{"formula": "Li2CuAl", "sg": "#47", "case": "(100) surface plane", "xc": "PBEsol", "surface energy γ [J/m^2]": 0.66}
{"formula": "TiOsIrGa", "sg": "#216", "xc": "r2SCAN", "B0 [GPa]": 263}
{"formula": "FeCo2NiPt2", "sg": "#65", "xc": "r2SCAN", "B0 [GPa]": 214}
{"formula": "Hf5Co2Ni10", "sg": "#44", "case": "interstitial He", "xc": "r2SCAN", "binding energy Eb of one inserted He atom [eV]": -1.18, "relaxation volume of one He interstitial [Å³]": 2.5, "difference in total cell magnetic moment (with minus without one interstitial He atom) [Bohr magnetons]": -0.14}
{"formula": "RuSi2", "sg": "#12", "case": "(001) surface plane", "xc": "r2SCAN", "surface energy γ [J/m^2]": 1.88}
{"formula": "Ba4Sr2Ti2V3O16", "sg": "#139", "xc": "r2SCAN", "volume [Å^3/atom]": 12.7}
{"formula": "TaVO5", "sg": "#14", "xc": "r2SCAN+U+rVV10", "volume [Å^3/atom]": 11.0, "measured": "TaVO5 (Pnma): volume 16.19 Å³/atom (diffraction)"}
{"formula": "SrCu3Al2", "sg": "#62", "case": "(100) surface plane", "xc": "the study of adsorption in HSE06 (starting from r2SCAN's structures)", "adsorption energy E_ads of H at the HSE06 level [eV]": -0.75, "adsorption energy E_ads of N at the HSE06 level [eV]": -0.70, "hydrogen adsorption energy minus nitrogen adsorption energy with the HSE06 hybrid functional [eV]": -0.04}
{"formula": "Sc3Hg2C2", "sg": "#166", "case": "no spin", "xc": "r2SCAN", "volume [Å^3/atom]": 17.6}
{"formula": "Na2Ca2SiTe", "sg": "#166", "xc": "r2SCAN+rVV10", "B0 [GPa]": 31}
{"formula": "SrZn3Te4", "sg": "#121", "xc": "HSE06", "calculated minimum vertical gap between the valence and conduction bands [eV]": 1.86}
{"formula": "K2Zn2ZrS5", "sg": "#12", "xc": "HSE06", "calculated minimum vertical gap between the valence and conduction bands [eV]": 1.53, "calculated band gap including spin-orbit coupling [eV]": 1.50}
{"formula": "HfV4O6", "sg": "#62", "xc": "r2SCAN+U", "volume [Å^3/atom]": 10.9}
{"formula": "HfGa2Al", "sg": "#164", "xc": "r2SCAN", "shear modulus [GPa]": 45, "E [GPa]": 120}
{"formula": "MnAs2", "sg": "#205", "case": "(111) surface plane", "xc": "r2SCAN", "surface energy γ [J/m^2]": 0.80}
{"formula": "HgZnAsI", "sg": "#51", "case": "(001) surface plane", "xc": "r2SCAN+rVV10", "VBM depth below vacuum [eV]": 5.39}
{"formula": "Y5Ta2O12", "sg": "C2/m", "case": "(001) surface", "xc": "r2SCAN", "r2SCAN E_ads(CH4, molecular) [eV]": -0.15}
{"formula": "ThP2O7", "sg": "P-1", "xc": "HSEsol", "calculated minimum vertical gap between the valence and conduction bands [eV]": 7.45, "calculated band gap including spin-orbit coupling [eV]": 7.39, "ρ [g/cm³]": 3.91, "ΔE vs. competing phases [meV atom⁻¹]": 4, "measured": "ThP2O7 (α, cubic, Pa-3): density 4.06 g/cm³ (powder)"}
{"formula": "LuFe2P2", "sg": "#139", "xc": "r2SCAN", "volume [Å^3/atom]": 13.1}
{"formula": "ScHf6N9", "sg": "#162", "xc": "r2SCAN", "ρ [g/cm³]": 9.79, "ΔE vs. competing phases [meV atom⁻¹]": 102, "cohesive energy of the solid [eV atom⁻¹]": 7.14}
{"formula": "Ag23Au(BO4)(AsO4)7", "sg": "P1", "xc": "r2SCAN", "total magnetic moment per atom [μB per atom]": 0.00}
{"formula": "Ni4GaGeSi2", "sg": "Pm", "case": "(11-1) surface, no spin", "xc": "r2SCAN+rVV10", "surface energy γ [J/m^2]": 2.01}
{"formula": "NaLi3TiTeSe3", "sg": "#62", "xc": "r2SCAN+rVV10", "calculated VBM–CBM gap [eV]": 2.06}
{"formula": "Ca7Mn16BeAs16", "sg": "#6", "case": "(021) surface plane", "xc": "r2SCAN", "surface energy γ [J/m^2]": 1.03}
{"formula": "ZnGa2GeAs4", "sg": "I-42m", "xc": "r2SCAN", "volume [Å^3/atom]": 22.6}
{"formula": "ordered W0.5Mo0.5B4", "sg": "#187", "xc": "r2SCAN", "B0 [GPa]": 297}
{"formula": "NaSr15Ir8Ta8O48", "sg": "#1", "case": "neutral O vacancy, O-rich", "xc": "r2SCAN", "E_f [eV]": 3.67}
{"formula": "Sc4ZrC4", "sg": "#87", "case": "(112) surface plane", "xc": "r2SCAN", "surface energy γ [J/m^2]": 1.24}
{"formula": "ZrOsP", "sg": "#189", "xc": "r2SCAN", "ΔHf [eV atom⁻¹]": -1.01}
{"formula": "EuSc4O6", "sg": "Cmcm", "xc": "r2SCAN", "maximum magnetic moment on an individual atom [Bohr magnetons]": 6.59, "magnetization [T]": 0.00, "Fermi-level spin polarization magnitude [%]": 0.00, "energy of the lowest non-ferromagnetic order relative to the ferromagnetic state [meV per magnetic atom]": -4}
{"formula": "ZnSc11N12", "sg": "#65", "case": "slab: large", "xc": "RPBE", "remark": "−1.64 eV on another face", "RPBE adsorption energy of H relative to that of Cl [eV]": -1.25}
{"formula": "Cs2Cd3S4", "sg": "#132", "xc": "r2SCAN+rVV10", "total magnetic moment per atom [μB per atom]": 0.00}